Computed values

formula & space group & system & functional & volume [Å³/atom] & experiment \\
\hline
antifluorite dilithium selenide & - & -2% biaxial strain in the (111) plane & MS2 & 17 & unstrained Li2Se (Fm-3m): volume 18.05 Å³/atom (diffraction) \\
tetragonal Ta$_3$HfC$_4$ & P4/mmm, no. 123 & - & GGA-PBEsol & 11 & - \\
delta-hafnium mononitride & - & - & WC & 11 & volume 11.53 Å³/atom (diffraction) \\
rock-salt ScAs & Fm-3m & - & GGA-PBEsol & 20 & volume 20.39 Å³/atom (diffraction) \\
Sc3SnC & Pm-3m & - & PET-OMAD-S (machine-learned potential) & 18 & - \\
hcp magnesium metal & P6$_3$/mmc, no. 194 & +1.5% biaxial strain in the (0001) plane & GGA-PBE & 23 & unstrained Mg (P63/mmc): volume 23.79 Å³/atom (diffraction) \\
zinc-blende gallium(III) antimonide & F$\bar{4}$3m, no. 216 & -2% biaxial strain in the (001) plane & GGA-PBEsol & 28 & - \\
tetragonal lithium metaborate & - & +1.5% biaxial strain in the (001) plane & PET-OMAD-S (machine-learned potential) & 7 & unstrained LiBO2 (P21/c): volume 9.26 Å³/atom (diffraction) \\
trigonal ordered In$_{0.25}$Al$_{0.75}$N & P3m1, no. 156 & - & GGA-PBEsol & 12 & - \\
tetragonal CuAgI$_2$ & P$\bar{4}$m2, no. 115 & - & GGA-PBEsol & 30 & - \\
tetragonal Al$_3$SbAs$_2$ & I$\bar{4}$m2, no. 119 & - & PBEsol+D3 & 25 & - \\
SrHgO2 & R-3m & - & vdW-DF-C09 & 19 & SrHgO2 (P3221): volume 20.14 Å³/atom (diffraction) \\
hcp Re & P63/mmc & +1.5% biaxial strain in the (10-10) plane & vdW-DF-C09 & 15 & unstrained Re (P63/mmc): volume 14.71 Å³/atom (diffraction) \\
marcasite-type iron diphosphide & Pnnm, no. 58 & - & GGA-PBE & 13 & - \\
C15 HfMo$_2$ & - & - & GGA-PBEsol & 18 & volume 17.97 Å³/atom (diffraction) \\
rock-salt CaS & Fm-3m & at 2 GPa & DFT-LDA & 21 & CaS (Fm-3m) at ambient pressure: volume 23.03 Å³/atom (diffraction) \\
carobbiite (potassium fluoride) & - & +1.5% biaxial strain in the (001) plane & GGA-PBEsol & 19 & unstrained KF (Fm-3m): volume 19.11 Å³/atom (diffraction) \\
tetragonal Ti$_2$ZrC$_3$ & I4/mmm, no. 139 & - & PET-MAD-S 1.6 (machine-learned potential) & 11 & - \\
D022 NbAl3 & I4/mmm & +2% uniaxial strain along [110] & GGA-PBEsol & 16 & - \\
tetragonal BPSe$_4$ & I$\bar{4}$, no. 82 & - & PET-OMAD-S (machine-learned potential) & 22 & - \\
cubic Re$_3$Os & Pm$\bar{3}$n, no. 223 & - & r2SCAN meta-GGA & 15 & - \\
AlB2-type lutetium diboride & P6/mmm, no. 191 & - & GGA-PBEsol & 11 & volume 11.26 Å³/atom (diffraction) \\
rhombohedral ZnTe (zinc telluride) & R3m, no. 160 & - & DFT-LDA & 27 & ZnTe (F-43m): volume 28.22 Å³/atom (diffraction) \\
TiAl3-type TaGa$_3$ & - & +1.2% biaxial strain in the (001) plane & GGA-PBEsol & 16 & unstrained TaGa3 (I4/mmm): volume 16.05 Å³/atom (diffraction) \\